DFT results

Crystal & Space group & System & Functional & Remark & Result & experiment \\
\hline
hexagonal Co2Ge & P63/mmc & - & MACE-MPA-0 (machine-learned potential) & - & volume per atom 11.7 Å³/atom & - \\
PbSi$_{3}$C$_{4}$ & P$\bar{4}$3m, #215 & - & PET-OMAD-S (machine-learned potential) & - & enthalpy of formation 0.33 eV atom⁻¹ & - \\
ZnHgSSe & Pmm2 & -3% biaxial strain in the (001) plane & GGA-PBEsol & - & E$_{strain}$ 8.544 meV per atom; average in-plane stress (σ$_{xx}$ + σ$_{yy}$)/2 (tensile > 0) -1.917 GPa & - \\
copper & Fm$\bar{3}$m, #225 & +1.6% uniaxial strain along [110] & PET-OMat-S (machine-learned potential) & - & volume per atom 11.8 Å³/atom & unstrained Cu (Fm-3m): volume 11.81 Å³/atom (diffraction) \\
TaOS & Pmn2$_{1}$, #31 & at 3 GPa & GGA-PBE & - & calculated energy band gap 0.00 eV & - \\
IrNi2Cu & Pmmm & - & SCAN & - & net magnetization 0.27 Bohr magnetons per atom & - \\
Li$_{3}$Mg$_{2}$Bi$_{2}$ & C2/m, #12 & - & GGA-PBEsol & - & volume per atom 22.7 Å³/atom & - \\
ordered SnS$_{0.5}$Se$_{1.5}$ & - & two-dimensional (2D) nanosheet & LDA & - & electron effective mass m* 0.31 m_e & - \\
LaPd2As2 & I4/mmm & +2% biaxial strain in the (001) plane & r²SCAN & - & density of states within about 0.2 eV of the Fermi energy 0.308 states/eV per atom; E$_{strain}$ 5.799 meV per atom; average in-plane stress (σ$_{xx}$ + σ$_{yy}$)/2 (tensile > 0) 2.261 GPa & - \\
A15 trimolybdenum silicide & Pm$\bar{3}$n, #223 & - & GGA-PBE & - & density 8.874 g/cm^3; avg. NN distance r$_{NN}$ 2.527 Å; lattice constant a 4.908 Å; mean distance between the molybdenum site and the 14 closest atoms 2.852 Å & density 8.97 g/cm³ (A15, from lattice constants, X-ray), a = 4.893 Å (diffraction) \\
L10 iron palladium & P4/mmm, #123 & spins alternating (001) planes & GGA-PBEsol & - & volume per atom 13.2 Å³/atom & - \\
Sb$_{2}$RuCoO$_{6}$ & P4mm, #99 & - & LDA & - & net magnetization 0.00 Bohr magnetons per atom & - \\
Sn$_{4}$PbSi$_{3}$ & Pmm2, #25 & - & r²SCAN & doubtful & density of states within about 0.2 eV of the Fermi energy 0.078 states/eV per atom & - \\
YSc4N5 & Immm & +1.6% biaxial strain in the (001) plane & GGA-PBEsol & - & E$_{strain}$ 8.086 meV per atom; average in-plane stress (σ$_{xx}$ + σ$_{yy}$)/2 (tensile > 0) 6.901 GPa & - \\
ordered SrHf$_{0.5}$Zr$_{0.5}$O$_{3}$ & P4/mbm, #127 & +2.4% biaxial strain in the (001) plane & GGA-PBE & - & E$_{strain}$ 13.32 meV per atom; average in-plane stress (σ$_{xx}$ + σ$_{yy}$)/2 (tensile > 0) 6.323 GPa & - \\
CrCuSeTe & P3m1, #156 & -1.6% uniaxial strain along [0001] & GGA-PBEsol & - & volume per atom 18.6 Å³/atom & - \\
LaSc$_{2}$S$_{4}$Br & P4/mmm, #123 & - & HSE & - & calculated E$_{g}$^dir 1.522 eV & - \\
ordered In$_{0.5}$Ga$_{0.5}$Sb & P3m1, #156 & on the lattice of InAlSb2 & GGA-PBEsol & - & bulk modulus 44 GPa & - \\
Li$_{3}$Ag$_{3}$Sn$_{2}$ & Pmm2, #25 & - & SevenNet-0 (machine-learned potential) & - & modulus of rigidity (Hill average) 12.15 GPa; polycrystalline Young's modulus (Hill) 33.59 GPa & - \\
Al3As2P & P3m1 & - & LDA & - & elastic stiffness coefficient c$_{13}$ 42.85 GPa; elastic stiffness coefficient c$_{33}$ 155.5 GPa; elastic stiffness coefficient c$_{44}$ 37.92 GPa; Poisson's ratio ν$_{H}$ in the Hill approximation 0.273; empirically estimated Vickers hardness 6.507 GPa; v$_{L}$ (polycrystal) 6.410 km s⁻¹ & - \\
W$_{2}$Mo & P$\bar{3}$m1, #164 & -1.5% biaxial strain in the (0001) plane & GGA-PBE & doubtful & E$_{strain}$ 11.91 meV per atom & - \\
ordered Hf$_{0.5}$Zr$_{0.5}$SnSe$_{4}$ & - & two-dimensional (2D) nanosheet, -2.4% uniaxial strain in its plane, at right angles to a shortest lattice vector & vdW-DF2 & - & calculated energy band gap 0.00 eV & - \\
CoPd & P3m1, #156 & +1% biaxial strain in the (11-20) plane & SevenNet-0 (machine-learned potential) & - & volume per atom 13.7 Å³/atom & - \\
ordered W$_{0.5}$Mo$_{0.5}$S$_{2}$ & - & two-dimensional (2D) nanosheet, +2.25% biaxial strain in its plane & Stillinger-Weber (force field) & - & min. optical phonon freq. at Γ (imag. as negative) 139.4 cm^-1 & - \\
B$_{4}$NPAs$_{2}$ & P$\bar{4}$2m, #111 & - & GFN1-xTB (tight binding) & without LO-TO splitting & highest phonon wavenumber at q = 0 (without LO–TO splitting) 815 cm^-1 & - \\
indium monosulfide & - & two-dimensional (2D) nanosheet & PBEsol+D3(BJ)+SOC & - & VBM depth below vacuum 5.76 eV & - \\
ordered Hf$_{0.5}$Zr$_{0.5}$N & P$\bar{6}$m2, #187 & - & GGA-PBEsol & - & elastic stiffness coefficient c$_{33}$ 557.9 GPa; elastic stiffness coefficient c$_{44}$ 127.7 GPa; Poisson's ratio ν$_{H}$ in the Hill approximation 0.249; v$_{L}$ (polycrystal) 6.782 km s⁻¹; shear sound speed (polycrystalline) 3.922 km s⁻¹; θ$_{D}$ from elastic constants 572.6 K & - \\
ordered Si$_{0.5}$Ge$_{0.5}$ & P6$_{3}$/mmc, #194 & +1.2% uniaxial strain along [11-20] & GGA-PBEsol & - & volume per atom 21.6 Å³/atom & - \\
ordered W$_{0.5}$Mo$_{0.5}$Co$_{3}$ & P$\bar{6}$m2, #187 & -0.5% biaxial strain in the (0001) plane & GGA-PBEsol & - & lattice constant a 5.025 Å; cell parameter along the c axis 4.057 Å; density 11.85 g/cm^3; avg. NN distance r$_{NN}$ 2.459 Å; minimum first-shell distance around W 2.513 Å; longest W bond length in the first coordination shell 2.520 Å & - \\
Er3PrFe14Si6 & P6/mmm & - & GGA-PBE & - & enthalpy of formation -0.40 eV atom⁻¹ & - \\
potassium hexafluorogermanate & P$\bar{3}$m1, #164 & +0.75% uniaxial strain along [0001] & GGA-PBEsol & - & average strain perpendicular to the loading direction -0.122 % & - \\
TiWO$_{5}$ & I4mm, #107 & at 3 GPa & LDA & - & calculated E$_{g}$^dir 0.669 eV & - \\